| crystal | space group | method | remark | volume [Å³/atom] | experiment |
|---|---|---|---|---|---|
| In2Po5 | #12 | r2SCAN+D3(BJ) | - | 37.4 | - |
| La-Au-Ga-Sn compound LaAu2GaSn | #129 | MACE-MPA-0 (machine-learned potential) | - | 23.2 | - |
| NaO2Cl | #15 | SevenNet-0 (machine-learned potential) | - | 16.0 | - |
| Ag-Cu compound Ag2Cu7 | #162 | r2SCAN | - | 12.9 | - |
| ruthenium bismuth antimonide RuBiSb | #14 | PBEsol | - | 22.2 | - |
| PbSn3Cd2Be2As8 | #5 | PBEsol | - | 25.1 | - |
| Sn3O4 | Pbam | PET-OMAD-S (machine-learned potential) | - | 15.5 | - |
| Pd-Pb compound Pd3Pb | #166 | r2SCAN | - | 17.0 | Pd3Pb (Pm-3m): volume = 16.16 Å³/atom (diffraction) |
| zirconium cobalt nickel germanide Zr2CoNiGe2 | #26 | HISS | - | 15.2 | - |
| perovskite InBiO3 | #33 | PBEsol | - | 14.0 | volume = 13.99 Å³/atom (diffraction) |
| strontium titanium nickel arsenide SrTiNiAs2 | #119 | r2SCAN | - | 20.3 | - |
| AgScCdAl | Pmmm | r2SCAN | - | 19.2 | - |
| potassium sodium mercury arsenide K2Na2HgAs2 | #166 | r2SCAN+D4+SOC | - | 32.9 | - |
| Ag4LiNaK2I8 | #16 | r2SCAN+rVV10 | - | 35.3 | - |
| cadmium mercury zinc selenide CdHgZn6Se8 | #8 | MACE-MPA-0 (machine-learned potential) | - | 25.3 | - |
| PdPtF8 | Imm2 | SCAN+rVV10 | - | 12.3 | - |
| Cr-Pd compound CrPd4 | #87 | r2SCAN | not the ground state | 14.8 | - |
| GeTe | #83 | MS2 | - | 31.2 | GeTe (Fm-3m): volume = 27.27 Å³/atom (diffraction) |
| InHf4C2As | #187 | PBEsol | - | 16.4 | - |
| barium strontium platinum oxide BaSrPtO3 | #12 | HSE06 | - | 16.3 | - |
| strontium tin germanide SrSn2Ge2 | #164 | PBEsol | - | 27.2 | - |
| scandium indium aluminum nitride ScInAl2N4 | #156 | PET-OMat-S (machine-learned potential) | - | 12.9 | - |
| Sm-Y-Rh compound Sm3YRh4 | #229 | PBEsol | - | 19.9 | - |
| B-Ta2O5 | - | PBEsol | - | 12.0 | Ta2O5 (Pmmm): volume = 12.73 Å³/atom (diffraction) |